We ran PBEsol on Cu3Au-type Ni$_{3}$Mn and found that its magnetic moment per atom is 1.15 Bohr magnetons per atom. Measurements on it find a saturation moment per atom of 1.1 μB (Cu3Au(L1_2) type, ordered, extrapolated to 0 K, highest reported value).
We ran PBE on a CaEu(11$\bar{2}$0) slab (No. 187) (d$_{slab}$ = 7.8 Å) (remark: doubtful) and found that its magnetic moment per atom is 3.72 Bohr magnetons per atom.
When a thin film exposing the (010) face of iron monoboride (with a thickness of about 7 Å) is calculated with r2SCAN, the magnetic moment per atom is 0.98 Bohr magnetons per atom.
When Ti$_{3}$VO$_{8}$ (No. 8) is calculated with mBJ, the magnetic moment per atom is 0.08 Bohr magnetons per atom.
We ran PBEsol on the (110) surface of CrTiHfN3 (I4mm) (8.6 Å film) and found that its magnetic moment per atom is 0.44 Bohr magnetons per atom.
When a calcium ruthenium trioxide(100) slab (No. 62) (d$_{slab}$ = 8.3 Å) is calculated with r2SCAN, the magnetic moment per atom is 0.40 Bohr magnetons per atom.
When cerium tritelluride (No. 63) is calculated with PBE+D3(BJ), the magnetic moment per atom is 0.17 Bohr magnetons per atom.
We ran PBEsol on Cs3VCr2F12 (Amm2) and found that its magnetic moment per atom is 0.44 Bohr magnetons per atom.
We ran PBEsol on a Cu$_{2}$MnSn(100) slab (No. 40) (d$_{slab}$ = 4.3 Å) (remark: not the ground state) and found that its magnetic moment per atom is 0.95 Bohr magnetons per atom.
We ran LDA on a manganese bismuth(10$\bar{1}$0) slab (No. 194) (d$_{slab}$ = 14.9 Å) and found that its magnetic moment per atom is 1.73 Bohr magnetons per atom.
We ran PBEsol on NbMnP (No. 62) and found that its magnetic moment per atom is 0.31 Bohr magnetons per atom.
We ran PBEsol on TiAlO3 (#161) and found that its magnetic moment per atom is 0.20 Bohr magnetons per atom.
When a CuMnSe$_{2}$(11$\bar{2}$0) slab (No. 166) (d$_{slab}$ = 3.7 Å) is calculated with PBE, the magnetic moment per atom is 1.00 Bohr magnetons per atom.
We ran PBE on the (001) surface of Mo2Fe (Fmmm) (12.9 Å film) (remark: doubtful) and found that its magnetic moment per atom is 0.72 Bohr magnetons per atom.
When NbMo$_{3}$Co$_{8}$ (No. 115) is calculated with r2SCAN, the magnetic moment per atom is 1.30 Bohr magnetons per atom.
We ran PBEsol on FeCoB (No. 46) and found that its magnetic moment per atom is 0.96 Bohr magnetons per atom.
We ran PBE on a Co$_{3}$Ir(0001) slab (No. 194) (d$_{slab}$ = 6.2 Å) and found that its magnetic moment per atom is 1.35 Bohr magnetons per atom.
We ran PBE on an ordered FeGe$_{0.5}$Si$_{0.5}$(100) slab (No. 4) (d$_{slab}$ = 13.7 Å) and found that its magnetic moment per atom is 0.60 Bohr magnetons per atom.
We ran PBE on a thin film exposing the (110) face of HfVO$_{4}$ (film thickness ca. 7 Å, Miller indices {100} referred to the underlying tetragonal lattice) and found that its magnetic moment per atom is 0.17 Bohr magnetons per atom.
We ran PBEsol on a LiCu$_{2}$F$_{5}$(001) slab (No. 63) (d$_{slab}$ = 9.7 Å) and found that its magnetic moment per atom is 0.25 Bohr magnetons per atom.
We ran PBEsol on Cd$_{2}$MnS$_{3}$ (No. 44) and found that its magnetic moment per atom is 0.83 Bohr magnetons per atom.
We ran PBE+D3(BJ) on GeCrTe3 (R-3) and found that its magnetic moment per atom is 0.60 Bohr magnetons per atom. Experiment gives it a saturation moment per atom of 0.6 μB (layered van der Waals honeycomb, single crystal, 2 K, isothermal magnetization).
We ran PBE on Ti$_{2}$FeCo (No. 123) and found that its magnetic moment per atom is 0.22 Bohr magnetons per atom.
When a thin film exposing the (010) face of TiRuO$_{4}$ (~13 Å thick ({110} of the parent tetragonal lattice), outermost O replaced by Se) is calculated with r2SCAN, the magnetic moment per atom is 0.33 Bohr magnetons per atom.
When a Sr-122(101) slab (No. 139) (d$_{slab}$ = 11.1 Å) is calculated with PBEsol, the magnetic moment per atom is 0.34 Bohr magnetons per atom.
When a thin film exposing the (100) face of Fe$_{2}$Ni$_{3}$ (thickness ≈ 7 Å, indexed as {211} in the underlying cubic cell) is calculated with PBEsol, the magnetic moment per atom is 1.51 Bohr magnetons per atom.
When Li4MnVCo2P4 (I-42m) is calculated with revPBE, the magnetic moment per atom is 0.18 Bohr magnetons per atom.
When a Mn$_{3}$Sn(0001) slab (No. 194) (d$_{slab}$ = 4.2 Å) is calculated with PBEsol (remark: doubtful), the magnetic moment per atom is 2.08 Bohr magnetons per atom.
We ran PBEsol on the (11-20) surface of CrMnTe2 (R3m) (6.6 Å film) and found that its magnetic moment per atom is 2.08 Bohr magnetons per atom.
When Ti$_{4}$CrMoN$_{6}$ (No. 12) is calculated with PBEsol, the magnetic moment per atom is 0.18 Bohr magnetons per atom.
We ran PBE on a MnZnTe$_{2}$(10$\bar{1}$0) slab (No. 164) (d$_{slab}$ = 3.6 Å) and found that its magnetic moment per atom is 1.16 Bohr magnetons per atom.
When BiSbScFeO$_{6}$ (No. 146) is calculated with HSE06, the magnetic moment per atom is 0.50 Bohr magnetons per atom.